Relaxed structures from a DFT study of CdTe (F-43m) with Br on 6.25% of the Te sites (9.0×10²⁰ cm⁻³); periodic array of neutral dopants, at the undoped r2SCAN+rVV10 lattice

They can include metastable forms, forms that only their symmetry keeps from distorting, and reference structures, such as a clean host or a free molecule. Many lattices were held, and may come from another functional.

A doped cell (Cd16Te15Br), relaxed in r2SCAN on the undoped crystal's lattice:
{"group": "I-43m", "cell": {"a": 13.034}, "sites": [["Br", "2a", 0, 0, 0], ["Cd", "8c", 0.1284, 0.1284, 0.8716], ["Cd", "24g", 0.1227, 0.3742, 0.6258], ["Te", "6b", 0, 0, 0.5], ["Te", "24g", 0.0024, 0.249, 0.249]]}
